Calculated properties

| Formula | Space group | Case | Functional | Result | lab value |
|---|---|---|---|---|---|
| MgLa7 | Fm-3m | neutral La vacancy (next to 10 La and 2 Mg), 32-atom cell | HSE | density of states within about 0.4 eV of the Fermi level 1.087 states/eV per atom | - |
| TiPd3 | I4/mmm | Cd substituting for Pd (site 2 of 2), 1 in 24 | HSE | density of states within about 0.4 eV of the Fermi level 0.317 states/eV per atom | - |
| Sn2PdAu3In3 | P3m1 | - | r2SCAN-L | density of states within about 0.4 eV of the Fermi level 0.356 states/eV per atom | - |
| Hf2CSn | R-3m | vanadium atom occupying a hafnium lattice site, 1 in 14 | GGA-PBEsol | density of states within about 0.4 eV of the Fermi level 0.503 states/eV per atom | - |
| PtCaAs | P-6m2 | strontium atom occupying a calcium lattice site, 25% Sr | WC | density of states within about 0.4 eV of the Fermi level 0.472 states/eV per atom | - |
| Cu2Ni3La | P6/mmm | neutral vacant copper site, 36-atom cell | HSE | density of states within about 0.4 eV of the Fermi level 0.350 states/eV per atom | - |
| Sr2CuO2ClBr | I4mm | - | r2SCAN+SOC | density of states within about 0.4 eV of the Fermi level 0.127 states/eV per atom | - |
| AlFe6Ge | P-6m2 | neutral vacant iron site (site 2 of 2), 24-atom cell | GGA-PBEsol | density of states within about 0.4 eV of the Fermi level 0.877 states/eV per atom; spin polarisation near the Fermi level -21.17 %; net spin moment of the cell 35.06 μB; largest spin moment on one atom 2.184 μB | - |
| Nb3Ta2HfN6 | P-6m2 | neutral hafnium-on-tantalum antisite defect, 48-atom cell | AM05 | density of states within about 0.4 eV of the Fermi level 0.244 states/eV per atom | - |
| Bi3Pd3Sb | R-3 | - | SCAN+rVV10 | density of states within about 0.4 eV of the Fermi level 0.462 states/eV per atom | - |
| Co | R-3m | - | GGA-PBEsol | density of states within about 0.4 eV of the Fermi level 1.091 states/eV per atom; spin polarisation near the Fermi level -67.32 %; largest spin moment on one atom 1.805 μB | Co (P63/mmc): ordered moment 1.71 μB (powder, for Co) |
| Ge3C2 | I-4m2 | - | LDA | density of states within about 0.4 eV of the Fermi level 0.097 states/eV per atom | - |
| PtTiSi | P6_3mc | neutral platinum-on-silicon antisite defect, 36-atom cell | r2SCAN+SOC | density of states within about 0.4 eV of the Fermi level 0.410 states/eV per atom | - |
| ordered InAs0.4Sb0.6 | C2/m | neutral antimony-on-indium antisite defect (site 3 of 3), 30-atom cell | HSE12 | density of states within about 0.4 eV of the Fermi level 0.391 states/eV per atom | - |
| α-ditantalum carbide | P-3m1 | - | mBEEF | density of states within about 0.4 eV of the Fermi level 0.257 states/eV per atom | - |
| A15 wolfram | - | - | r²SCAN | density of states within about 0.4 eV of the Fermi level 0.383 states/eV per atom | - |